Calculated properties

* PtNiO4 [I4_1md, tetragonal]: r²SCAN+U atomic volume 10.2 Å³ per atom
* NbAu3Te4 [P-3m1, trigonal]: r²SCAN+rVV10 largest local moment 1.28 Bohr magnetons, μ_0M_s 0.00 T, absolute DOS spin polarization at E_F 0.00 %, FM stabilisation energy against the most favourable competing order -11 meV per magnetic atom
* Zr2Ca2N3 [R-3m, rhombohedral], spin-orbit: if heavy: r2SCAN smallest principal value of the phonon-limited resistivity tensor at 300 K 10.86 μΩ-cm, ratio of the largest to the smallest principal resistivity 25.39, r2SCAN Ziman electron-phonon resistivity at 77 K, SOC-corrected where applicable 1.48 μΩ-cm, relative increase in electron-phonon resistivity with temperature at 300 K in r²SCAN (spin-orbit correction included, if any) 0.425 % per K, Drude relaxation time at 300 K (r2SCAN, with any spin-orbit correction) 17.1 fs, plasma frequency ω_p (r²SCAN, with any spin-orbit correction) 4.23 eV
* GaLa3O6 [Cmc2_1, orthorhombic], (221) face: r2SCAN surface energy σ 0.97 J m-2
* Al2NbTaHf4 [Amm2, orthorhombic]: r2SCAN crystal density 11.22 g cm⁻³, decomposition energy ΔE_d (compound minus competing phases) 47 meV/atom, E_coh 6.10 eV/atom, total density of states (TDOS) at E_F 0.63 per eV per atom
* SnGa2CdP4 [P-42m, tetragonal]: r²SCAN+rVV10 atomic volume 22.5 Å³ per atom
* Sn2GeTeSe2 [Pnma, orthorhombic]: r²SCAN+rVV10 ΔH_f -0.31 eV/atom
* CsGe2I5 [C2/m, monoclinic]: r²SCAN+rVV10 ΔH_f -0.67 eV/atom
* Ti4ScN5 [Immm, orthorhombic]: r2SCAN r2SCAN pairing gap variation over the Fermi surface, with spin-orbit correction if any 52 %, defect-free London length λ_L calculated with r2SCAN, including the spin-orbit correction if any 42 nm, clean-limit coherence length (r2SCAN, with any SOC correction) 59 nm, product λ⟨ω²⟩ of EPC constant and mean square phonon frequency in r2SCAN, with any SOC correction 1154 meV², r2SCAN logarithmically averaged phonon energy ħω_log, with the spin-orbit coupling correction if any 32.6 meV
* Li2Ge2S5 [Pmm2]: r²SCAN+rVV10 atomic volume 20.9 Å³ per atom
* Ga2MgTe4 [Pc, monoclinic]: r²SCAN+rVV10 bulk modulus K 31 GPa
* MoWSi [P-62m, hexagonal]: r2SCAN atomic volume 14.6 Å³ per atom
* Zn2SiO4-II, (110) face: r2SCAN surface energy σ 1.11 J m-2
* SnTi3Po4O16 [C2, monoclinic]: r²SCANh net magnetization 0.00 μB per atom
* SnHf3O8 [P2, monoclinic]: r2SCAN a-axis lattice thermal conductivity at 300 K (r2SCAN, phonon BTE) 13.01 W/mK, lattice thermal cond. κ_latt ∥ b (T = 300 K, r2SCAN, Boltzmann eq.) 8.49 W/mK, r2SCAN BTE lattice thermal conductivity along c at 300 K 12.74 W/mK, κ-weighted median phonon MFP (r2SCAN, BTE, 300 K) 58.7 nm, average lattice thermal conductivity κ_L at 300 K without isotope scattering (Boltzmann transport equation, r2SCAN) 11.48 W/mK, proportion of heat-carrying phonon scattering due to four-phonon interactions in an r2SCAN BTE calculation at 300 K 2.8 %
* smithite (AgAsS2) [C2/c]: r²SCAN+rVV10 atomic volume 20.8 Å³ per atom; vs lab value: volume 20.81 Å³/atom (diffraction)